First-principles data

SrPd3Tl2 in P6/mmm
functional: r²SCAN
volume: 21.9 Å³ per atom

Hf5N2 in C2/c
functional: r²SCAN
volume: 16.4 Å³ per atom

ordered In0.75Al0.25N in Cm
functional: r²SCAN
volume: 14.2 Å³ per atom

WTeSe in C2/m
functional: rev-vdW-DF2
volume: 23.8 Å³ per atom

Ni5O6 in C2/m
functional: r2SCAN+U
volume: 9.6 Å³ per atom

TaGe in P213
functional: PBEsol
volume: 16.4 Å³ per atom

BiScS3 in Pnma
functional: r²SCAN
volume: 23.7 Å³ per atom

BaZn2Sn2 in P4/nmm
functional: r²SCAN
volume: 25.6 Å³ per atom
experiment: volume = 24.92 Å³/atom (diffraction)

TmMg3Au2 in Pmc21
functional: r²SCAN
volume: 20.8 Å³ per atom

KCrO2 in P63/mmc
functional: r2SCAN+U
volume: 12.0 Å³ per atom
experiment: KCrO2 (R-3m): volume = 11.97 Å³/atom (diffraction)

Ti2Zn3Al3 in Pmmm
functional: r2SCAN+rVV10
volume: 14.8 Å³ per atom

rock-salt LaS
functional: r²SCAN
volume: 25.5 Å³ per atom
experiment: volume = 24.24 Å³/atom (diffraction)